Computed values

Hf₁₅Y₁₆SiO₅₆ [R-3m, #166] was studied in r2SCAN, where its formation energy equals -3.80 eV per atom. An Ag-for-Zn substitution in ordered Mg₀.₁₂₅Zn₀.₈₇₅O [P3m1, #156] was studied in r2SCAN, against HSE06's band edges, where its defect acceptor level above the valence band edge equals 1.57 eV and its depth of the deepest CTL from the closest band edge equals 1.25 eV. Within r2SCAN+rVV10, the (10-1) surface of Sc3GeSe2 [C2/m] is found to have a surface formation energy of 0.83 J/m^2. Within r2SCAN+U, Ni₃Fe₄P₆O₂₄ [P-1, #2] is found to have a mean atomic volume of 10.9 Å3/atom. Measurements on it find a volume of 11.16 Å³/atom (293 K, diffraction). Within r2SCAN, NiPr₂BaO₅ [Immm, #71] is found to have a mean atomic volume of 15.1 Å3/atom. Experiment gives it a volume of 14.85 Å³/atom (diffraction). AlCdSbS [R3m, #160] was studied in HSE06, where its formation energy equals -0.58 eV per atom. Within r2SCAN, TlRh₆Sb₄ [P-6m2, #187] is found to have a magnetization M of 0.00 μ_B/atom. AlScMgO₄ [C2/m, #12] was studied in HSE06, where its magnetization M equals 0.00 μ_B/atom. The (11-24) surface plane of AlAcSr [P6₃/mmc, #194] was studied in r2SCAN, where its E_vac − E_F equals 2.76 eV. Hf₃Te₂ [P-3m1, #164] was studied in r2SCAN+rVV10, where its formation energy equals -0.27 eV per atom. BN [F-43m, #216] was studied in G0W0 with the Bethe-Salpeter equation (from r2SCAN), where its lowest G₀W₀-BSE excitation energy at Q = 0 equals 11.26 eV and its calculated E_b of the optical-gap exciton equals 0.38 eV. Within r2SCANh, CaNb2O4 [Pbcm] is found to have a magnetization M of 0.00 μ_B/atom. Within r2SCAN, the (211) surface plane of Cu3Au-type Ir₃Pa is found to have a surface formation energy of 2.62 J/m^2. Hf₅Ge₃ [P6₃/mcm, #193] was studied in r2SCAN, where its mean E_vac for a set of vacancies equals 1.96 eV. Mo4Cr3 [I4/mmm] was studied in r2SCAN, where its ρ equals 8.88 g/cc, its energy above the lowest-energy combination of other phases equals 144 meV atom⁻¹, its cohesive energy of the solid equals 4.57 eV per atom and its density of states at the Fermi energy equals 0.28 per eV per atom. Within r2SCAN+U, CaGeVO4 [Pnma] is found to have a calculated band gap of 1.29 eV. The neutral O vacancy in AlYO₃ [Pnma, #62] was studied in HSE06, where its M_tot(with vacancy) − M_tot(pristine) equals 0.00 μ_B. chalcopyrite MgSiAs₂ was studied in r2SCAN, where its ρ equals 3.59 g/cc, its energy above the lowest-energy combination of other phases equals -21 meV atom⁻¹ and its cohesive energy of the solid equals 3.45 eV per atom. The (100) surface plane of AlScO₃ perovskite [Pnma, #62] was studied in r2SCAN, where its ionisation energy I at the semilocal level equals 7.06 eV and its semilocal electron affinity χ = E_vac − E_C equals 1.87 eV. Within r2SCAN+rVV10, against HSE06's band edges, Al on Ni's site in O1-NiO2 [P-3m1] is found to have a defect acceptor level above the valence band edge of 0.31 eV, a depth of the deepest CTL from the closest band edge of 0.31 eV and a peak emission energy E_em of the defect of 1.97 eV. The (310) surface plane of spinel Sc₂ZnS₄ was studied in r2SCAN+rVV10, where its surface formation energy equals 0.90 J/m^2. BiLaO₂I₂ [Pmma, #51] was studied in optB86b-vdW, where its magnetization M equals 0.00 μ_B/atom. Within r2SCAN+U+rVV10, Ni₂K₃O₄ [Cmcm, #63] is found to have an elastic shear modulus of 21 GPa and a Young's modulus E of 56 GPa. The (11-21) surface of MgZn4Te5 [P3m1] was studied in r2SCAN+rVV10, where its surface formation energy equals 0.45 J/m^2. Within r2SCAN, GaLuO₃ [P6₃/mmc, #194] is found to have an elastic shear modulus of 84 GPa and a Young's modulus E of 220 GPa. MoCa₃O₆ [P2₁/c, #14] was studied in an optimally tuned hybrid (PBE-based, with a spin-orbit correction), where its min. direct gap minus E_g (optimally tuned hybrid DFT) equals 0.18 eV. Within r2SCAN, Sc₃MnZn₄Ag₈F₂₈ [Pm, #6] (remark: the magnetic order is undecided) is found to have a largest local moment of 3.26 μ_B, a J_s of 0.08 T and an E(lowest non-FM order) − E(FM) of 0.0 meV per magnetic atom. Within r2SCAN with spin-orbit coupling, ZnCuAgSiTe₄ [I-4, #82] is found to have a Δ_SO (r2SCAN+SOC) of 0.581 eV, a r2SCAN spin splitting at the valence band maximum of 14 meV, a linear-in-k spin-splitting parameter of the valence band edge from r²SCAN of 0.40 eV Å, a Rashba contribution to the spin texture at the valence band edge (r2SCAN) of 0.00 % and a single-axis spin fraction at the valence band edge in r²SCAN of 50 %. The (210) surface plane of LaGe [Pnma, #62] was studied in r2SCAN, where its E_vac − E_F equals 3.18 eV. BeP₂ [C2/c, #15] was studied in r2SCAN, where its r2SCAN high-frequency relative permittivity equals 9.05. Within r2SCAN+rVV10, Nb₅Te₂ [I4/mmm, #139] is found to have a formation energy of -0.28 eV per atom. Within HSE06, Sn₂InBr₅ [I4/mcm, #140] is found to have a calculated direct gap E_g^dir of 3.09 eV.